Computed values

hexagonal TaNbN2 (P-6m2), (11-20) slab, 5.9 Å thick film / PET-OMAD-S (machine-learned potential) / surface energy σ 2.90 J/m2
TiVO4 (Pc) / PBEsol / magnetic moment per atom 0.17 μB per atom
Mg5ZnO6 (C2/m), (100) surface, 12.8 Å film / PBE / calculated minimum vertical band gap 3.288 eV
tetragonal Ru2PtNi (P4mm) / PBE / density of states N(E) averaged over approximately E_F ± 0.2 eV 1.254 states/eV per atom / Fermi-surface average of v_F 3.673 10⁵ m/s
Ta2TiVSi8 (Cm) / PBEsol / ΔH_f -0.44 eV/atom
monoclinic YSc4N5 (C2/m), O_N (next to 6 Sc), substitution level 1/15 / PBE / a-axis lattice constant 10.77 angstrom / lattice constant b 3.243 angstrom / unit-cell parameter c 7.963 angstrom / average bond length at the dopant site (6 nearest neighbors) 2.321 angstrom / per-atom volume change ΔV/V_0 -0.376 %
InGaSe2 (P3m1) / PET-OMat-S+D3(BJ) (machine-learned potential) / mean atomic volume 26.8 Å3/atom
orthorhombic AuP2I (Pmma) / optB88-vdW / mean atomic volume 24.8 Å3/atom
monoclinic TiSnS4 (C2/m), Ga_Ti, doped with 16.7% gallium / PBE+D3(BJ) / a-axis lattice constant 12.55 angstrom / lattice constant b 3.548 angstrom / unit-cell parameter c 6.250 angstrom / average bond length at the dopant site (6 nearest neighbors) 2.488 angstrom / per-atom volume change ΔV/V_0 0.032 %
AgInS2 (P3m1), (11-20) surface, 6.1 Å film / LDA / calculated minimum vertical band gap 1.063 eV [expt.: bulk AgInS2 (chalcopyrite, I-42d): band gap 1.9 eV]
C, free-standing 2D crystal / LAK / vacuum work function 4.21 eV
monoclinic Ga2Al2P3As (Cm), (010) slab, 3.9 Å thick film / r2SCAN+rVV10 / ionization potential 5.98 eV
rhombohedral Bi2Te3 (R-3m) / revPBE+D3(BJ) / calculated minimum vertical band gap 0.343 eV [expt.: smallest direct gap 0.18 eV]
cubic Ge3N4 (I-43d), neutral V_N, cell size N_atoms = 28 / PBEsol / maximum atom-resolved spin moment 0.068 μ_B
monoclinic CoNiAl2 (P21) / MEAM (force field) / bulk modulus B 142 GPa
monoclinic Si13C3 (Pm), Sb_Si (site 11 of 13), doped with 3.85% antimony / r2SCAN / density of states N(E) averaged over approximately E_F ± 0.4 eV 0.131 states/eV per atom
VF4, Sb substituting for V in a sheet, 1 in 4 / r2SCAN / ionization potential 6.68 eV
ThP (Pm-3m) / PBEsol / bulk modulus B 115 GPa [expt.: ThP (Fm-3m): bulk modulus 137 GPa (high-pressure X-ray diffraction)]
KCNS (Pbcm), (010) surface, 9.9 Å film / MACE-MPA-0 (machine-learned potential) / surface energy σ 0.20 J/m2
monoclinic Zn8Se2Te3S3 (Pm) / PBE / avg. distance from Te to its 4 NNs 2.616 angstrom / avg. distance from S to its 4 NNs 2.410 angstrom
orthorhombic SnGeO4 (Cmmm), (010) slab, 6.6 Å thick film / PBEsol / calculated electronic band gap 1.34 eV
trigonal CdMn3Se4 (P3m1), at a (0001) biaxial strain of +2.4% / PBE / maximum atom-resolved spin moment 4.395 μ_B
rhombohedral GeBi2Te4 (R-3m), free-standing 2D crystal, 2L / PBE+rVV10L / electron affinity (EA) 4.28 eV
TiHfCN (R-3m) / MACE-MPA-0 (machine-learned potential) / bulk modulus B 262 GPa
monoclinic Mg2Cd2SeTe3 (Cm) / PBEsol / ΔH_f -0.66 eV/atom
rhombohedral AuAg3 (R-3m) / PBEsol / density of states N(E) averaged over approximately E_F ± 0.2 eV 0.267 states/eV per atom / Fermi-surface average of v_F 13.34 10⁵ m/s
monoclinic PtCu5 (C2/m), (100) slab, 12.9 Å thick film / r2SCAN / surface energy σ 1.54 J/m2
wurtzite AlN, (10-10) slab, 10.7 Å thick film / LDA / electron affinity (EA) 3.20 eV [expt.: AlN (wurtzite, P63mc): electron affinity 1.9 eV (298 K)]
P4S3Se3 (Cm), neutral S vacancy (3-fold site), 30-atom cell / vdW-DF-C09 / density of states N(E) averaged over approximately E_F ± 0.4 eV 0.212 states/eV per atom
RuPtO4 (Cmmm), F substituting for O (next to 1 Pt and 2 Ru), 1 in 16 / PBEsol / density of states N(E) averaged over approximately E_F ± 0.4 eV 0.552 states/eV per atom
orthorhombic Ta2O5 (Cmmm), (010) slab, 6.5 Å thick film / PW91 / ionization potential 5.65 eV
monoclinic HfCoNiSi2 (C2/m), (010) slab, 5.5 Å thick film / r2SCAN+rVV10 / calculated electronic band gap 0.00 eV